Computed values

formula  space group  system  theory  remark  calculated E_gap [eV]  measured
monoclinic BF2  P21/c, monoclinic  -  HSE06+D3  -  6.8  -
CaCrO4  Imma  -  r²SCAN  -  2.7  -
orthorhombic Y2Sc2BiSe3  Cmmm, orthorhombic  -  DFT-LDA  -  0.0  -
In2B4PSb5  P3m1  +1.5% biaxial strain in the (0001) plane  HSEsol  -  0.0  -
hexagonal Xe (xenon)  P63/mmc, hexagonal  pressurized to 4 GPa  r²SCAN+D3(BJ)  -  7.3  Xe (solid, Fm-3m) at ambient pressure: band gap 9.32 eV (4.2 K, exciton absorption series limit)
hexagonal SrNiS3  P63/mmc, hexagonal  -  AM05  -  0.0  -
rhombohedral TaNbV2O6  R3, rhombohedral  spin-restricted  HSE  -  0.0  -
Hf3SSeTe4  P3m1  at 4 GPa  MN15-L  -  0.0  -
CuAu-type In0.5Ga0.5P  -  (001) plane strained biaxially by -2.4%  PBE0@PBE  -  2.5  unstrained In0.5Ga0.5P (phase not stated): band gap 1.8 eV
orthorhombic Cs2MgIBr3  Immm, orthorhombic  pressurized to 1.5 GPa  HSE  -  4.5  -
triclinic C6H12N2O8  P-1, triclinic  pressurized to 4 GPa  r²SCAN+D3(BJ)-ATM  -  4.3  -
orthorhombic NbCo5  Cmmm, orthorhombic  ferromagnetic configuration  r²SCAN  -  0.0  -
cubic Co4P6N12S  I-43m, cubic  -  GGA-PBEsol  not the ground state; doubtful: two programs disagree under PBEsol  0.2  -
CuGa2PS2  I-4m2  +1.5% uniaxial strain along [001]  GGA-PBEsol  -  0.4  -
cubic Ti3Pb  Pm-3m, cubic  -  BLYP  -  0.0  -
TaO2  I41/a  -  GGA-PBEsol  -  0.4  TaO2 (P42/mnm): band gap 0.3 eV (film, spectroscopic ellipsometry)
monoclinic AgAlSeSO8  Cm, monoclinic  -  BEEF-vdW  -  2.8  -
CdZn3S2Te2  R3m  -  B3LYP  -  1.0  -
monoclinic Sr2BiTaO6  C2/m, monoclinic  -  SCAN  -  2.6  -
rhombohedral MgB2GeO6  R-3, rhombohedral  pressurized to 8 GPa  DD-PBE0  -  8.2  -
C14H16N2O6  P-1  at 2 GPa  DD-r²SCANH  -  3.2  -
triclinic Sc2Al3SiGe  P-1, triclinic  ordered P-1 structure with 0% unlike-atom pairs  HSE  -  0.0  -
orthorhombic BeCdZnSe3  Imm2, orthorhombic  -  DD-r²SCANH  -  2.7  -
CoRuNi2  Pmm2  P4mm order  r²SCAN  -  0.0  -
tetragonal Ca2Pt2Pd2P3  I-4m2, tetragonal  -  TASK  -  0.0  -
AlScPt2Ga2  P-3m1  on the lattice of MgScPt2Ga2  HSEsol  -  0.0  -
LaIrIn2  Cmcm  -  GGA-PBEsol  -  0.0  -
monoclinic Co3Ni3Cu  Cm, monoclinic  at the lattice parameters of Co3Pt3Cu  HISS  -  0.0  -
tetragonal CaNi2Sb2O4Se2  I4/mmm, tetragonal  -2.4% strain applied along the [110] axis  r²SCAN+rVV10  -  0.0  -
rhombohedral Ba6Pd5O15  R32, rhombohedral  -  HSE  doubtful: a missing or small moment may come from starting with too little spin, or none  0.0  -
Nb4GaS8  F-43m  -  HSE  -  0.0  band gap 0.13 eV (cubic lacunar spinel, single crystal, 300 K, infrared reflectivity)
CsCl-type PdIn  -  (110) plane strained biaxially by +3.6%  HSE  -  0.0  unstrained PdIn (B2, Pm-3m): band gap 0 eV (a metal, no gap)